crystal	symmetry	system	measured	functional	volume [Å³/atom]
Au$_6$In$_2$Ag	C2/m, no. 12	-	-	BEEF-vdW	19.8
C$_{26}$H$_{16}$Te$_2$	P2/c, no. 13	-	-	r2SCAN+D3(BJ)	11.4
C$_{16}$H$_{11}$ClO	P1, no. 1	+2.25% uniaxial strain along [010]	unstrained C16H11ClO (P1): volume 10.22 Å³/atom (100 K, diffraction)	rVV10	9.9
Ge$_3$NbO$_8$	Cmmm, no. 65	-	-	WC	9.7